Calculated properties

According to MACE-MPA-0 (machine-learned potential), Ag$_2$Sn$_3$ (#164) has an E$_{form}$ of 0.1 eV per atom.
At the HSEsol level, TaTi$_3$Mo$_4$ (#25) (with the lattice vectors of TaW$_3$Mo$_4$) shows a calculated bandgap of 0.0 eV.
According to GGA-PBEsol, Cs$_2$K$_2$CdP$_2$ (#166) has a directionally averaged hole effective mass (harmonic mean) of 1.289 m0, an isotropic shear modulus μ (Hill approximation) of 6.81 GPa, a Young's modulus E in the Hill approximation of 17.88 GPa, a c$_{11}$ of 25.88 GPa and a c$_{12}$ of 9.29 GPa.
At the MACE-MPA-0 (machine-learned potential) level, K2RbBiF6 (R3) (+3% biaxial strain in the (11-20) plane, other dimensions held) shows an E(ε) − E(0) of 5.807 meV/atom and a ⟨σ$_∥$⟩ (tension positive) of 1.293 GPa.
According to HSE, Ba4SbBiO (I4mm) has a calculated smallest valence-to-conduction band gap at the same k-point of 1.173 eV and a directionally averaged hole effective mass (harmonic mean) of 0.274 m0.
At the HSE06+BSE level, NaBO$_2$ (#122) (with the lattice vectors of AgBO$_2$) shows a binding energy of the first direct exciton of 1.034 eV and a BSE refractive index at 589 nm of 1.701. In the lab, unstrained NaBO2 (R-3c) shows a refractive index of 1.461 (at 589 nm, least principal value).
At the HSE level, Ge$_3$Si$_3$C$_2$ (#25) (at 3 gigapascals) shows a cell volume per atom of 15 Å3/atom.
At the r2SCAN+D3(BJ)-ATM level, Hf$_3$ZrO$_8$ (#1) shows a directionally averaged hole effective mass (harmonic mean) of 1.922 m0.
At the HISS level, Ga$_2$PAs (#31) shows a calculated smallest valence-to-conduction band gap at the same k-point of 2.331 eV. Measurements on GaP0.5As0.5 (alloy, F-43m) find a smallest direct gap of 2.04 eV (polycrystal, 1e+17 carriers per cm³, 300 K, electroreflectance).
At the r²SCAN level, NbWMoO$_9$ (#156) (remark: doubtful) shows a DOS near E$_F$ (about ±0.4 eV) of 0.335 states/eV per atom.
According to HSE, Li$_2$RaGeSe$_4$ (#121) (+1.6% biaxial strain in (001), no Poisson relaxation) has a calculated bandgap of 2.4 eV.
At the MACE-MPA-0 (machine-learned potential) level, SrYB2O6 (R-3) shows a softest optical mode frequency at q = 0 (negative if unstable) of 78.17 cm⁻¹.
According to HSE, RbHS (#11) (with the lattice vectors of KHS) has a calculated smallest valence-to-conduction band gap at the same k-point of 4.578 eV.
At the LDA level, ZrMo3C2N2 (Pmmm) (remark: doubtful: it includes the strain energy of another functional's geometry) shows an E$_{form}$ of -0.6 eV per atom.
At the GGA-PBEsol level, Ag$_2$SnSTe$_2$ (#36) shows a cell volume per atom of 29 Å3/atom.
According to HSE, Ti$_2$SnS$_6$ (#164) has a calculated bandgap of 1.0 eV.
At the Stillinger-Weber (force field) level, Cd$_4$SSe$_2$Te (#115) shows an isotropic shear modulus μ (Hill approximation) of 28.46 GPa, a Young's modulus E in the Hill approximation of 72.02 GPa, a c$_{11}$ of 87.60 GPa, a c$_{12}$ of 26.91 GPa, a c$_{13}$ of 36.81 GPa and a c$_{33}$ of 84.23 GPa.
At the LDA level, SrAg2S2 (P-3m1) shows a c$_{13}$ of 51.25 GPa, a c$_{33}$ of 109.1 GPa, a c$_{44}$ of 25.48 GPa, a Hill-averaged Poisson ratio of 0.329, a longitudinal sound velocity v$_l$ (polycrystalline) of 4.327 km/s and a shear sound speed (polycrystalline) of 2.183 km/s.
At the LDA level, PbO$_2$ (#141) (+1.5% (100) biaxial strain) shows a cell volume per atom of 15 Å3/atom. In experiments on unstrained PbO2 (P42/mnm), the volume is 13.87 Å³/atom (diffraction).
At the GGA-PBEsol level, Ag$_2$CdSiSeTe$_3$ (#8) (-1.2% (100) biaxial strain) shows an E(ε) − E(0) of 1.953 meV/atom and a ⟨σ$_∥$⟩ (tension positive) of -0.892 GPa.
At the HISS level, Ge$_2$In$_2$Te$_5$ (#164) shows a DOS near E$_F$ (about ±0.2 eV) of 0.183 states/eV per atom.
At the GGA-PBEsol level, K$_2$CaIBr$_3$ (#8) (under uniaxial strain of +1% in the [010] direction) shows a softest optical mode frequency at q = 0 (negative if unstable) of 40.72 cm⁻¹, an average high-frequency dielectric constant of 3.152 and a zero-frequency electronic refractive index (directional average) of 1.775.
At the HSE12s+SOC level, BaSrZnAs$_2$ (#36) shows a cell volume per atom of 29 Å3/atom.
According to HSE, SrVAsO$_6$ (#149) has a calculated smallest valence-to-conduction band gap at the same k-point of 3.296 eV, an isotropic shear modulus μ (Hill approximation) of 50.21 GPa, a Young's modulus E in the Hill approximation of 131.9 GPa, a c$_{11}$ of 262.3 GPa, a c$_{12}$ of 134.7 GPa and a c$_{13}$ of 56.21 GPa.